Simulation summary

selenium monosulfide (P4/mmm), (001) facet, 13.7 Å thick film; vdW-DF2 (remark: doubtful: it includes the strain energy of another functional's geometry); γ_surf 0.28 J/m^2
plumbous oxide (Pmn21), 2D sheet, 4L; HSE06@PBE; valence band maximum below the vacuum level 5.41 eV
MgKP (Cmme), neutral H_i defect, (110) biaxial strain ε = -4.5% (indexed on the ordered crystal's axes), 24 atoms per cell, elemental reference states; PBEsol; energy of formation 1.47 eV
aluminium nitride, (10-10) facet, 8.1 Å thick film; LAK; electron affinity χ 2.88 eV; vs experiment: AlN (wurtzite, P63mc): electron affinity 1.9 eV (298 K)
ordered In0.25Ga0.75Se0.5S0.5 (P3m1), As_S defect (next to 3 In), substituted fraction x = 1/8; PBE+D3(BJ); energy of substitution 2.19 eV
ordered Zr0.5Ti0.5O2 (C2/m), F_O defect (site 1 of 4), substituted fraction x = 1/24; PBEsol; a-axis length 10.83 Å; b 3.905 Å; cell length c 7.820 Å; doped-site bond distance d_avg, averaged over the 3 nearest neighbours 2.129 Å; relative change in volume per atom 0.615 %
GaAs (P-3m1), Zn substituting for Ga, 1 in 18; PBE; a-axis length 3.763 Å; cell length c 6.441 Å; doped-site bond distance d_avg, averaged over the 6 nearest neighbours 2.690 Å; relative change in volume per atom -0.372 %
RuNiGe2 (P21), (100) surface, 4.8 Å film; r2SCAN+rVV10; work function 4.57 eV
ZrSiC2 (R3m), (11-20) facet, 8.3 Å thick film; PBE; γ_surf 1.28 J/m^2
antifluorite dimagnesium germanide, P_Ge defect, substituted fraction x = 1/8; PBEsol; calculated occupied-unoccupied gap 0.000 eV; calculated largest energy gap near the Fermi level 0.202 eV; vs experiment: undoped Mg2Ge (Fm-3m): band gap 0.57 eV (0 K, indirect)
alpha-quartz silicon(IV) oxide, (0001) facet, 5.5 Å thick film; BKS (force field); γ_surf 3.59 J/m^2; vs experiment: SiO2 (quartz, P3121): mean surface energy 0.78 J/m² (powder)
Gd8O8SeS3 (P-3m1); PBE; maximum local spin moment 6.772 μ_B; ΔE_mix vs. P-3m1 Gd2O2Se and P-3m1 Gd2O2S 3.572 meV/atom
In3Au3Sb2 (Pmm2); PBE; atomic volume 26.3 A^3/atom
C54 TiSi2 (Fddd), (100) surface, 4.8 Å film; LDA; density of states within about 0.2 eV of the Fermi energy 0.605 states/eV per atom
NiPtSi (P3m1), neutral V_Ni defect (13-fold site), 24-atom supercell, referenced to the pure elements; r2SCAN+rVV10 (remark: doubtful: it includes the strain energy of another functional's geometry); energy of formation 0.98 eV
diamond-cubic Ge (Fd-3m), (001) surface, 8.5 Å film, hydrogen-capped; optB88-vdW; valence band maximum below the vacuum level 4.97 eV
ordered AlP0.5Sb0.5 (P-4m2), neutral Al_Sb defect, 32-atom supercell, referenced to the pure elements; SevenNet-l3i5 (machine-learned potential); energy of formation 1.52 eV
MoIrO5 (Amm2), (010) facet, 9.8 Å thick film; r²SCAN (remark: doubtful: it includes the strain energy of another functional's geometry); γ_surf 0.87 J/m^2
ScYSi2O7 (C2), neutral Li interstitial, 33-atom cell, from the pure elements; PBE; energy of formation 1.36 eV
AgScGe (P31m), neutral Sc_i defect, 27-atom supercell; PBEsol (remark: doubtful: a label or description may not fit the structure that was computed); density of states within about 0.4 eV of the Fermi energy 0.448 states/eV per atom
Sn3Se5S (R3), 2D sheet, layer count 1; HSE06@PBE; calculated band gap Eg 1.48 eV; vs experiment: bulk Sn3Se5S (alloy, P-3m1): optical gap 1.41 eV (300 K, piezoreflectance)
InGaNSb (P3m1), (11-20) surface, 7.7 Å film; PBE; γ_surf 0.18 J/m^2
CsKS (F-43m), (110) surface, 5.5 Å film; RPBE; γ_surf 0.16 J/m^2
delafossite CoPtO2, Fe_Co defect, doped with 14.3% iron, biaxially strained by -2.25% in the ordered crystal's own (0001) plane; RPBE; density of states within about 0.4 eV of the Fermi energy 0.383 states/eV per atom; electron spin polarization in an energy window around EF -30.63 %; net magnetic moment of the simulation cell (spin only) 0.700 μ_B; maximum local spin moment 0.852 μ_B
Ni3Co4VSi4 (Pm); PBE; density of states within about 0.4 eV of the Fermi energy 0.812 states/eV per atom
GaZnNi2 (P4/mmm), (110) facet, 8.1 Å thick film; r²SCAN; density of states within about 0.2 eV of the Fermi energy 0.507 states/eV per atom
Cr2W2PN3 (P3m1); r²SCAN (remark: doubtful: it includes the strain energy of another functional's geometry); E_form -0.25 eV/atom
Nb2CN (R-3m), Bi substituting for Nb, 1 in 14; LDA; a-axis length 3.145 Å; cell length c 15.42 Å; doped-site bond distance d_avg, averaged over the 6 nearest neighbours 2.342 Å; relative change in volume per atom 3.284 %
La2TeI2 (R-3m); PBE+D3(BJ); E_form -1.70 eV/atom
elemental iron (Fm-3m), (001) facet, 8.5 Å thick film; r2SCAN+rVV10 (remark: doubtful); work function 5.03 eV; vs experiment: Fe (Im-3m): work function 4.4 eV ((001) face, approximate value)
CuSrP (P63/mmc), (11-20) facet, 8.3 Å thick film; PBE; γ_surf 0.86 J/m^2
gallium(III) antimonide, neutral Sb_Ga defect, 32-atom supercell; PBEsol+D3(BJ) (remark: doubtful); net magnetic moment of the simulation cell (spin only) 0.500 μ_B; maximum local spin moment 0.081 μ_B